Calculated properties

formula & symmetry & system & theory & remark & result & experiment \\
\hline
LaInTe2 & R3m & uniaxial strain ε = +2% along [11-20] & DFT-LDA & - & energy relative to the unstrained cell 1.123 meV/atom; uniaxial stress, positive in tension 0.521 GPa & - \\
Y4MgAg & P4/mmm & - & DFT-LDA & - & volume 25.9 Å³/atom & - \\
Hf2SnBi3 & P-4m2 & - & r²SCAN & - & calculated band gap 0.00 eV & - \\
La2Au & P-3m1 & - & SOGGA & - & resistivity times mean free path, ρλ (along c) 15.08 10⁻¹⁶ Ω m² & - \\
ilmenite NiTiO3 & R-3 & +4.5% uniaxial strain along [1-100] & rigid-ion Morse (force field) & not the ground state & volume 10.6 Å³/atom & unstrained NiTiO3 (R-3): volume 10.11 Å³/atom (diffraction) \\
Ba2CdGa2O6 & C2/m & - & BEEF-vdW & - & calculated smallest direct gap 1.740 eV & - \\
CaCdMgSi2 & I-4m2 & - & r²SCAN & without LO-TO splitting & highest zone-center phonon 427 cm-1 & - \\
zinc blende gallium nitride & F-43m & -0.8% equibiaxial strain in (001) & HSE & - & calculated smallest direct gap 3.031 eV & unstrained GaN (zincblende, F-43m): band gap 3.23 eV (direct, modulated photoreflectance) \\